First-principles data

Ga₂MnV₃C₂ (#164) (P3̄m1 ordered phase, 17% dissimilar pairs) was studied in PET-OMat-S (machine-learned potential), where its atomic volume equals 11.8 Å3/atom.
V4SnC2Se (P-6m2) was studied in PBEsol, where its atomic volume equals 12.5 Å3/atom.
Measurements on AlN (P63mc) find a volume of 10.43 Å³/atom (diffraction). wurtzite AlN (P63mc) was studied in CHGNet 0.3.0 (machine-learned potential), where its atomic volume equals 10.6 Å3/atom.
Within PBEsol, ordered Ag₂Te₀.₅Se₂.₅ (#87) is found to have an atomic volume of 20.9 Å3/atom.
ferric iodide (#162) was studied in rVV10 (remark: doubtful), where its atomic volume equals 32.1 Å3/atom.
Within rMS-RPBEl, ScPtPdCu (Pmmm) is found to have an atomic volume of 15.0 Å3/atom.
Within r²SCAN, Ni2Cu2InBi (P-6m2) is found to have an atomic volume of 15.1 Å3/atom.
Within r²SCAN, TiIn₂F₆ (#164) (uniaxial [11̄00] strain of +1.6%) is found to have an atomic volume of 16.0 Å3/atom.
ε-tricobalt nitride ((101̄0)-plane biaxial strain: -1.6%) was studied in PBEsol, where its atomic volume equals 9.1 Å3/atom.
BeSiSb₂ (#25) was studied in r²SCAN, where its atomic volume equals 24.7 Å3/atom.
RhFeTi₄ (#123) (uniaxial [110] strain of -0.5%) was studied in MS-PBEl, where its atomic volume equals 14.7 Å3/atom.
Within r²SCAN, PdNi₃Mn (#107) (remark: doubtful) is found to have an atomic volume of 12.2 Å3/atom.
Within LAK, Ga₃B₂SbN₃As₃ (#157) is found to have an atomic volume of 15.5 Å3/atom.
Measurements on SiS2 (I-42d) find a volume of 21.34 Å³/atom (diffraction). CdI2-type silicon(IV) sulfide (#164) was studied in r2SCAN+D3(BJ), where its atomic volume equals 18.1 Å3/atom.
Within r²SCAN, FePbTeO6 (P-31c) is found to have an atomic volume of 13.4 Å3/atom.
Within SevenNet-l3i5 (machine-learned potential), ordered Sc₀.₅In₀.₅N (#156) (uniaxial [0001] strain of -2.4%) is found to have an atomic volume of 14.8 Å3/atom.
C₂H₄N₂S₂ (#14) was studied in HSE06+D3, where its atomic volume equals 12.6 Å3/atom.
Within PET-MAD-S 1.6 (machine-learned potential), InSc₂S (#166) is found to have an atomic volume of 20.9 Å3/atom.
As measured, Mg2SiO4 (Fd-3m) has a volume of 9.36 Å³/atom (diffraction). Mg2SiO4 (Fd-3m) was studied in PET-OMat-S (machine-learned potential), where its atomic volume equals 9.7 Å3/atom.
AgSi₂Bi₂As (#9) was studied in PET-OMat-S (machine-learned potential), where its atomic volume equals 29.0 Å3/atom.
Within MS-PBEl, MgHgGe2P4 (I-4) is found to have an atomic volume of 22.4 Å3/atom.
Within MACE-MPA-0 (machine-learned potential), ordered MgSnP₀.₅As₁.₅ (#9) is found to have an atomic volume of 27.6 Å3/atom.
Within PBEsol, Sn₄Cu₂La₃ (#12) ((100)-plane biaxial strain: -2%) is found to have an atomic volume of 25.1 Å3/atom.
GaAlNp (#191) ((0001)-plane biaxial strain: +1.2%) was studied in PBEsol, where its atomic volume equals 18.2 Å3/atom.
Within PBEsol, SnZrAg₂Y₂S₈ (#12) is found to have an atomic volume of 22.9 Å3/atom.
Within vdW-DF-cx, In₂Ru (#123) is found to have an atomic volume of 20.9 Å3/atom.
Within PBEsol, ordered Mg₀.₂Cd₀.₄Zn₀.₄O (#9) is found to have an atomic volume of 13.4 Å3/atom.
Ni₄Ru₂WVSi₁₀ (#5) was studied in PBEsol, where its atomic volume equals 13.9 Å3/atom.
Within PBEsol, OsCdF₆ (#148) is found to have an atomic volume of 14.5 Å3/atom.
Within PBEsol, CdAlGaS2Te2 (C2) is found to have an atomic volume of 26.8 Å3/atom.
Within r²SCAN, LuMg₄La₃ (#123) is found to have an atomic volume of 29.9 Å3/atom.
Au₂USi₂ (#129) was studied in PBEsol (remark: not the ground state), where its atomic volume equals 18.2 Å3/atom.